{"formula": "cadmium chloride", "sg": "R-3m, #166", "case": "(0001) biaxial strain, ε = +1.5%", "lab value": "unstrained CdCl2 (R-3m): volume 24.94 Å³/atom (diffraction)", "xc": "PET-OMat-S+D3(BJ) (machine-learned potential)", "mean atomic volume [Å³ per atom]": 26}
{"formula": "In6P3As2Sb", "sg": "P-4m2", "xc": "SevenNet-l3i5 (machine-learned potential)", "E_f [eV/atom]": -0.2}
{"formula": "Al2CeO6Pb", "sg": "R32, #155", "case": "(0001) biaxial strain, ε = -2.4%", "xc": "SevenNet-l3i5 (machine-learned potential)", "mean atomic volume [Å³ per atom]": 11}
{"formula": "Br6Cs2LiSb", "sg": "P4/mmm, #123", "xc": "DFT (PBEsol)", "remark": "doubtful: it includes the strain energy of another functional's geometry", "E_f [eV/atom]": -1.4}
{"formula": "AsGa2N", "sg": "R3m, #160", "xc": "DFT (PBEsol)", "average DOS within approximately ±0.2 eV of the Fermi level [states/eV per atom]": 0.142}
{"formula": "wurtzite magnesium oxide", "sg": "P63mc, #186", "lab value": "MgO (Fm-3m): volume 9.35 Å³/atom (300 K, diffraction)", "xc": "SCAN", "mean atomic volume [Å³ per atom]": 12}
{"formula": "Ag3Zn", "sg": "Pm-3m", "xc": "DFT (PBEsol)", "density [g/cm^3]": 10.10, "mean nearest-neighbour distance [Å]": 2.828, "cell length a [Å]": 3.999, "mean distance d_avg of the 12 nearest atoms from the Ag site [Å]": 2.828}
{"formula": "lithium phosphate", "sg": "I4/mmm, #139", "lab value": "Li3PO4 (Pmn21): formation enthalpy -2096 kJ/mol (powder, 298.15 K, evaluated thermochemical data)", "xc": "SevenNet-0 (machine-learned potential)", "E_f [eV/atom]": -2.0}
{"formula": "CsNaCrF6", "sg": "Imma", "xc": "PBE+U", "largest on-site spin moment [μ_B]": 2.050}
{"formula": "InGaAlAs3", "sg": "P3m1", "xc": "PBE+D3(BJ)", "E_f [eV/atom]": -0.3}
{"formula": "NaLiSe2", "sg": "P63/mmc", "xc": "PBEsol+D3(BJ)", "hole effective mass (harmonic mean over directions) [mₑ]": 0.660}
{"formula": "N2TaTi", "sg": "P3m1, #156", "case": "(0001) biaxial strain, ε = +0.8%", "xc": "DFT (r2SCAN)", "cell length a [Å]": 3.211, "c [Å]": 5.677, "density [g/cm^3]": 8.416, "mean nearest-neighbour distance [Å]": 1.977, "shortest Ta–neighbor distance in the first coordination shell [Å]": 2.017, "longest Ta–neighbour distance in the first coordination sphere [Å]": 2.114}
{"formula": "Na2H4NiSe2O10", "sg": "P-1", "case": "+2% biaxial strain in the (100) plane", "xc": "DFT (PBE)", "largest on-site spin moment [μ_B]": 1.609, "energy difference ΔE with respect to the unstrained lattice [meV atom⁻¹]": 1.523, "average of the two in-plane principal stresses (tension taken as positive) [GPa]": 1.368}
{"formula": "strontium titanate", "sg": "P63/mmc, #194", "case": "ε_biax = +3.6% in the (0001) plane, all other strains zero", "lab value": "unstrained SrTiO3 (cubic perovskite): smallest direct gap 3.75 eV (Γ-Γ)", "xc": "PBE0", "calculated smallest direct gap [eV]": 3.937}
{"formula": "Mo3W4", "sg": "Fmmm, #69", "case": "(001) biaxial strain, ε = -0.5%", "xc": "DFT (PBEsol)", "mean atomic volume [Å³ per atom]": 15}
{"formula": "Al2MnTe4", "sg": "Fmm2, #42", "xc": "AM05+U", "net spin moment [μ_B/atom]": 0.0}
{"formula": "Hf2N5Nb3", "sg": "I4/mmm, #139", "xc": "DFT-LDA", "E_f [eV/atom]": -2.0}
{"formula": "GeSi3", "sg": "P-4m2, #115", "xc": "DFT (r2SCAN)", "mean atomic volume [Å³ per atom]": 21}
{"formula": "Cd3SnS2Se2", "sg": "P3m1", "xc": "RPBE", "mean atomic volume [Å³ per atom]": 31}
{"formula": "Mg5STe4", "sg": "R3m", "xc": "DFT (PBEsol)", "remark": "doubtful: it includes the strain energy of another functional's geometry", "E_f [eV/atom]": -0.9}
{"formula": "silicon", "sg": "Ia-3, #206", "case": "(001) biaxial strain, ε = -2%", "xc": "EDIP (force field)", "lowest optical phonon frequency at Γ (imaginary shown as negative) [1/cm]": 58.60}
{"formula": "FeNi", "sg": "Pm-3m, #221", "xc": "DFT (PBEsol)", "E_f [eV/atom]": 0.1}
{"formula": "Co3Fe2Pt3", "sg": "Cmmm, #65", "case": "under an applied pressure of 20 GPa", "xc": "DFT (PBE)", "calculated E_gap [eV]": 0.0}
{"formula": "Co8Nb3Ta", "sg": "P-4m2, #115", "case": "(001) biaxial strain, ε = -3%", "xc": "MACE-MPA-0 (machine-learned potential)", "energy difference ΔE with respect to the unstrained lattice [meV atom⁻¹]": 22.03, "average of the two in-plane principal stresses (tension taken as positive) [GPa]": -9.599}
{"formula": "GeS4Sb2", "sg": "I-4m2, #119", "xc": "PET-OMat-S (machine-learned potential)", "remark": "without LO-TO splitting", "highest phonon wavenumber at q = 0 (without LO–TO splitting) [1/cm]": 221}
{"formula": "silver diphosphide", "sg": "P21/c, #14", "case": "(001) biaxial strain, ε = -2%", "xc": "PBEsol+D3", "hole effective mass (harmonic mean over directions) [mₑ]": 0.309}
{"formula": "N8Si3Ti3", "sg": "R-3m, #166", "xc": "DFT (PBE)", "mean atomic volume [Å³ per atom]": 10}
{"formula": "Pb3S6W", "sg": "Fm-3m, #225", "xc": "revPBE", "remark": "doubtful: it includes the strain energy of another functional's geometry", "E_f [eV/atom]": 0.0}
{"formula": "CNNbW", "sg": "R3m, #160", "xc": "DFT (r2SCAN)", "average DOS within approximately ±0.2 eV of the Fermi level [states/eV per atom]": 0.333, "average Fermi velocity [10⁵ m/s]": 6.445}
{"formula": "AlLuO8Ta2", "sg": "P2, #3", "xc": "DFT (PBEsol)", "E_f [eV/atom]": -3.1}
{"formula": "Be3CdO4", "sg": "I-42m, #121", "xc": "DFT (PBE)", "remark": "doubtful", "hole effective mass (harmonic mean over directions) [mₑ]": 2.578}
{"formula": "MoS4Sn", "sg": "P2/m, #10", "xc": "DFT-LDA", "average DOS within approximately ±0.2 eV of the Fermi level [states/eV per atom]": 0.413}